{"compound": "WOS", "space_group": "Cmmm", "system": "-1% uniaxial strain along [100]", "method": "DFT (PBE)", "computed band-gap energy [eV]": 0.00}
{"compound": "hexagonal La2O3", "space_group": "P-3m1", "lab value": "band gap = 5.8 eV (hexagonal)", "method": "PBE0", "computed band-gap energy [eV]": 6.08}
{"compound": "ordered MoSe₁.₅Te₀.₅", "space_group": "P3m1, no. 156", "system": "P3m1 site ordering, fraction of unlike pairs = 6%", "lab value": "MoSe1.5Te0.5 (alloy, P63/mmc): optical gap = 1.42 eV (1 layer, photoluminescence peak)", "method": "DFT-LDA", "computed band-gap energy [eV]": 0.63}
{"compound": "BaCaAsI", "space_group": "Pmm2", "method": "r2SCAN meta-GGA", "computed band-gap energy [eV]": 0.88}
{"compound": "NbTa₂TiC₄", "space_group": "Cmmm, no. 65", "system": "-1.6% (001) biaxial strain", "method": "DFT-LDA", "computed band-gap energy [eV]": 0.00}
{"compound": "ordered MnS₀.₅Se₀.₅", "space_group": "C2/m, no. 12", "method": "HSE06 hybrid DFT", "computed band-gap energy [eV]": 2.26}
{"compound": "ZnMgSi₄O₁₀", "space_group": "Amm2, no. 38", "method": "HSE03", "computed band-gap energy [eV]": 5.26}
{"compound": "Zr₂Ge₂PCl", "space_group": "P4mm, no. 99", "method": "DFT (PBEsol)", "computed band-gap energy [eV]": 0.00}
{"compound": "cubic STO", "lab value": "band gap = 3.2 eV (cubic perovskite)", "method": "HSE06 hybrid DFT", "computed band-gap energy [eV]": 3.25}
{"compound": "Te₂MoO₉", "space_group": "P-3m1, no. 164", "method": "HSE06@PBE", "computed band-gap energy [eV]": 1.99}
{"compound": "Zn₂TlNaF₆", "space_group": "Pmm2, no. 25", "system": "under 7.5 GPa", "method": "DFT (PBE)", "computed band-gap energy [eV]": 4.00}
{"compound": "Mo₂WSi₆", "space_group": "C222, no. 21", "system": "uniaxial strain ε = +2% along [100]", "method": "HSE06 hybrid DFT", "remark": "doubtful: the step to a band edge, which was taken from another method's bands, may not hold here", "computed band-gap energy [eV]": 0.40}
{"compound": "hexagonal GeSb4Te7", "space_group": "P-3m1", "system": "+1.5% biaxial strain in the (0001) plane", "lab value": "GeSb4Te7 (amorphous): optical gap = 0.5 eV (film, optical transmission)", "method": "HSE06@PBE", "remark": "doubtful: the step to a band edge, which was taken from another method's bands, may not hold here", "computed band-gap energy [eV]": 0.19}
{"compound": "SnSSe", "system": "sheet, +2.25% uniaxial strain in its plane, at right angles to a shortest lattice vector, other dimensions held", "method": "MS2", "computed band-gap energy [eV]": 1.06}
{"compound": "LaLuGeI2", "system": "sheet", "method": "DFT (PBEsol)", "computed band-gap energy [eV]": 0.23}
{"compound": "2H-tungsten diselenide", "space_group": "P6₃/mmc, no. 194", "system": "+1.6% biaxial strain in (0001), no Poisson relaxation", "lab value": "WSe2 (P63/mmc): band gap = 1.2 eV (n-type)", "method": "HSE06@PBE", "computed band-gap energy [eV]": 1.27}